DFT results

Task: estimate the HSE06+D3 result for Cs2CdGe3Se8 (P212121).
Answer: calculated energy gap 2.35 eV
In the lab, it shows a band gap of 2.49 eV (orthorhombic).

Task: estimate the BLYP result for Bi12TiO20 (I23).
Answer: second-order elastic constant C33 79.3 GPa, second-order elastic constant C44 10.2 GPa and second-order elastic constant C66 10.2 GPa
As measured, Bi12TiO20 (I23) has a C44 of 25 GPa (295 K, piezoelectric resonance).

Q: What does AM05 give for Cr (Im-3m)?
A: The rigidity modulus μ of the isotropic aggregate is 137 GPa, the polycrystalline elastic modulus E is 353 GPa, the isotropic Poisson ratio ν is 0.292, the second-order elastic constant C11 is 540 GPa, the second-order elastic constant C12 is 154 GPa and the second-order elastic constant C13 is 154 GPa.
In experiments on it, the shear modulus is 115.4 GPa, the Young's modulus is 277 GPa, the Poisson's ratio is 0.21 (polycrystal, 295 K), the C11 is 350 GPa (single crystal, 300 K) and the C12 is 66 GPa (single crystal).

Q: What does r2SCAN+rVV10 give for zincblende zinc monosulfide?
A: The total (electronic + ionic) dielectric constant is 8.4.
Measurements on it find a static permittivity of 8.3 (sphalerite, at 10^12 Hz).

Q: What does DFT (r2SCAN) give for orthorhombic bismuth tungsten oxide (No. 29)?
A: The mean atomic volume is 13.9 Å^3/atom.
In experiments on Bi2WO6 (Pca21), the volume is 13.55 Å³/atom (diffraction).

Task: estimate the DFT (r2SCAN) result for iridarsenite (iridium diarsenide).
Answer: mean atomic volume 17.6 Å^3/atom
Experimentally, IrAs2 (P21/c) has a volume of 17.34 Å³/atom (diffraction).

Task: estimate the RPBE result for hcp technetium (No. 194).
Answer: bulk modulus 286 GPa
Measurements on Tc (P63/mmc) find a bulk modulus of 281 GPa (hcp, polycrystal, 298 K).

Task: estimate the DFT (PBEsol) result for zincblende zinc monoselenide.
Answer: bulk modulus 65 GPa
In the lab, it shows a bulk modulus of 64.9 GPa (polycrystal, ultrasonic pulse-echo overlap).

Q: What does revPBE give for H-phase Ti2CS?
A: The unit-cell edge length a is 3.220 Å and the c-axis length is 11.317 Å.
When it is measured, a = 3.204, c = 11.211 Å (hexagonal 211 MAX phase, ceramic).

Q: What does r2SCAN+D3 give for hexagonal Ba3ZnSb2O9 (No. 194)?
A: The clamped-ion dielectric permittivity ε(∞) is 3.96.

Q: What does rVV10 give for cubic boron nitride?
A: The rigidity modulus μ of the isotropic aggregate is 374 GPa, the polycrystalline elastic modulus E is 834 GPa, the isotropic Poisson ratio ν is 0.114, the second-order elastic constant C11 is 770 GPa, the second-order elastic constant C12 is 156 GPa and the second-order elastic constant C13 is 156 GPa.
As measured, BN (F-43m) has a shear modulus of 410 GPa (zincblende, ceramic, resonance ultrasound spectroscopy with micromechanics correction), a Young's modulus of 900 GPa (cubic, polycrystal, sintered), a Poisson's ratio of 0.12 (cubic), a C11 of 820 GPa (cubic, 298 K) and a C12 of 190 GPa.

Q: What does rVV10 give for sillenite-type bismuth silicon oxide?
A: The second-order elastic constant C33 is 123 GPa, the second-order elastic constant C44 is 25.4 GPa and the second-order elastic constant C66 is 25.4 GPa.
In experiments on it, the C44 is 24.7 GPa.

Q: What does DFT (PBE) give for monoclinic CeMoO4Cl (No. 7)?
A: The magnetic moment is 0.14 μB per atom.

Task: estimate the PBEsol, harmonic, on the crystal relaxed again in that result for monoclinic zirconium trisulphide (No. 11).
Answer: highest zone-centre mode frequency (LO/TO splitting included) 514 1/cm

Task: estimate the r2SCANh result for diaspore (AlO(OH)) (Pnma).
Answer: bulk modulus 158 GPa
In experiments on AlO(OH) (Pnma), the bulk modulus is 145.3 GPa (ultrasonics by Haussühl).

Q: What does hybrid DFT (HSE06) give for B1 common salt?
A: The unit-cell edge length a is 5.657 Å.
Measurements on it find a = 5.64 Å.

Task: estimate the PBE+U, Reuss's bound, as under hydrostatic pressure result for huntite-type gadolinium ferroborate.
Answer: bulk modulus 151 GPa

Q: What does HSEsol give for MnPSe3 (R-3) (remark: in its own antiferromagnetic order)?
A: The magnetic moment is 0.00 μB per atom.

Task: estimate the r2SCAN+D4 result for α-Sr3(PO4)2 (R-3m).
Answer: mean atomic volume 12.7 Å^3/atom
Experiment gives it a volume of 12.76 Å³/atom (diffraction).

Q: What does MACE-MPA-0 (a learned potential that was trained on PBE), at its own relaxed structure and not DFT's give for alpha-BeCl2 (Ibam)?
A: The E_form is -1.44 eV atom⁻¹.
When BeCl2 (Ibam) is measured, the formation enthalpy is -494 kJ/mol (SiS2 type).

Task: estimate the RPBE result for K2EuSiSe5 (P21/c).
Answer: E_form -1.04 eV atom⁻¹

Q: What does PBE0 give for B19 TiPt (remark: in its own antiferromagnetic order)?
A: The magnetic moment is 0.00 μB per atom.

Task: estimate the DFT (PBE) result for scheelite-type barium tungsten oxide (No. 88).
Answer: total (electronic + ionic) dielectric constant 9.8
Experiment gives BaWO4 (I41/a) a static permittivity of 8.2 (ceramic, microwave).

Q: What does r2SCAN+rVV10 give for orthorhombic strontium tetraborate (No. 31)?
A: The energy required to separate the solid into free neutral atoms is 6.81 eV atom⁻¹.